Fe9Co7 (space group Pm-3m), Ru substituting for Fe (next to 8 Fe), 11.1% Ru by GGA-PBE => density of states within about 0.4 eV of the Fermi level 0.784 states/eV per atom, spin polarisation near the Fermi level -39.01 %, net spin moment of the cell 35.03 μB, largest spin moment on one atom 2.759 μB
InAlO<sub>3</sub> (space group P6<sub>3</sub>/mmc) by r²SCAN => volume 11 Å³ per atom
ullmannite-type NiSbSe, (001)-oriented surface, t<sub>film</sub> = 9.0 Å by r²SCAN => work function 4.6 eV
LaPd2Sb2 (space group P4/nmm), neutral Sb vacancy (4-fold site), 30-atom cell by GGA-PBEsol => mean outward shift of the defect site's first shell of neighbours -0.040 Å, largest shift of a host atom 0.134 Å
Hf<sub>2</sub>CN (space group C2/m), neutral missing hafnium atom (site 2 of 3), supercell size: 24 atoms by r²SCAN => density of states within about 0.4 eV of the Fermi level 0.269 states/eV per atom
InGaAlAs3 (space group P3m1), (11-20) surface, 4.2 Å film by GGA-PBE => electron affinity 3.6 eV
AlBN<sub>2</sub> (space group P-4m2) by GGA-PBEsol (remark: doubtful: the cell and its end members may not have kept one structure) => energy of mixing from BN and AlN in the F-43m structure 335.9 meV/atom
Al<sub>3</sub>InC<sub>3</sub> (space group P-6m2), lead at the indium position, sublattice concentration 1/4 by rSCAN => density of states within about 0.4 eV of the Fermi level 0.245 states/eV per atom
AlGa<sub>2</sub>In<sub>2</sub>As<sub>5</sub> (space group Cm), (010)-oriented surface, t<sub>film</sub> = 4.1 Å by GGA-PBEsol => ionization potential 5.3 eV
C14 YMg<sub>2</sub> (space group P6<sub>3</sub>/mmc), strontium at the yttrium position, dopant: Sr, 8.33% by GGA-PBEsol => lattice constant a 6.031 Å, lattice constant c 9.797 Å, mean distance from the doped site to its 16 nearest neighbours 3.624 Å, change in volume per atom 1.492 %
Ti3CN2 (space group P-3m1), Sn substituting for Ti (next to 3 C and 3 N), 1 in 12 by GGA-PBE (remark: doubtful: it includes the strain energy of another functional's geometry) => substitution energy 6.9 eV
InAl<sub>3</sub>Mg<sub>2</sub>S<sub>8</sub> (space group R-3m) by GGA-PBE (remark: doubtful) => hole mass (harmonic mean over directions) 1.230 m_e
InTe (space group I4/mcm) by r²SCAN => volume 33 Å³ per atom [lab value: InTe (Fm-3m): volume 29.22 Å³/atom (diffraction)]
chalcopyrite-type zinc silicon phosphide, (110)-oriented surface, t<sub>film</sub> = 5.7 Å by LDA (remark: doubtful: it includes the strain energy of another functional's geometry) => surface energy 1.1 J/m²
Ni<sub>2</sub>PtFe (space group Pmmm), (110)-oriented surface, t<sub>film</sub> = 6.2 Å by LDA => net moment 1.1 μB per atom
thortveitite-type cadmium pyrovanadate, fluorine at the oxygen position (site 1 of 3), sublattice concentration 1/21 by LDA+U => net spin moment of the cell 1 μB, largest spin moment on one atom 0.537 μB
BiSb3O4Br4, Si substituting for Sb (site 2 of 2) in a sheet, 1 in 6 by HSE03 (remark: doubtful) => net spin moment of the cell 0.500 μB, largest spin moment on one atom 0.076 μB
ScNbO<sub>4</sub> (scandium niobate) (space group I4<sub>1</sub>/a) by MACE-MPA-0 (machine-learned potential) => elastic constant C11 302.2 GPa, elastic constant C12 134.6 GPa, elastic constant C13 63.13 GPa, elastic constant C33 184.9 GPa, elastic constant C44 -4.27 GPa, highest zone-centre vibration of the computed cell 757.8 cm⁻¹
LiPSe2 (space group Cc) by PW91 => hole mass (harmonic mean over directions) 0.549 m_e
Ti (titanium), (0001) slab, approx. thickness 12 Å, Al instead of the outermost Ti by GGA-PBEsol => work function 4.5 eV
1T-TiSe2 (space group P-3m1), neutral Li interstitial, 27-atom cell by r2SCAN+rVV10 => density of states within about 0.4 eV of the Fermi level 0.295 states/eV per atom
GeSb2Se4 (space group R3m), sheet, 1 layer by HSE => theoretical band gap 0.3 eV
Ti2CuAl (space group Pmmm) by r²SCAN => lattice constant a 2.904 Å, lattice constant b 3.878 Å, lattice constant c 5.340 Å, density 5.143 g/cm³, mean distance to the nearest neighbour 2.642 Å, shortest distance between two atoms 2.613 Å
ordered SnSe<sub>0.5</sub>S<sub>1.5</sub> (space group P1) by r²SCAN => mean electron mass 0.35 electron masses